1. Zr2FeCoSb2 (P-4m2): DFT-PBE average volume per atom 19.2 Å^3/atom
2. AuBi2I (P63/mmc): DFT-r2SCAN average volume per atom 33.7 Å^3/atom
3. Co2MnS6 (P21/c): DFT-PBE average volume per atom 13.7 Å^3/atom
4. CrNbOF5 (P1): r²SCAN+U average volume per atom 15.3 Å^3/atom
5. ThPt2Ge2 (P21/c), treated as non-magnetic: DFT-r2SCAN average volume per atom 19.1 Å^3/atom
6. Tl5InTe4 (P-1): r²SCAN+rVV10 average volume per atom 34.8 Å^3/atom
7. Ba2Ir2Pt2B (Imm2): DFT-r2SCAN average volume per atom 20.6 Å^3/atom
8. NaAs (P212121): r²SCAN+rVV10 average volume per atom 23.6 Å^3/atom
9. silver tantalate (AgTaO3) (R-3c): DFT-r2SCAN average volume per atom 12.1 Å^3/atom; vs measured: AgTaO3 (R3c): volume = 12.10 Å³/atom (diffraction)
10. Ti2Be3Si (P63/mmc): DFT-r2SCAN average volume per atom 11.5 Å^3/atom
11. beta-Pd2As: r²SCAN+rVV10 average volume per atom 15.4 Å^3/atom; vs measured: Pd2As (Cmc21): volume = 14.98 Å³/atom (diffraction)
12. TiI2F2 (R3): r²SCAN+D4 average volume per atom 27.7 Å^3/atom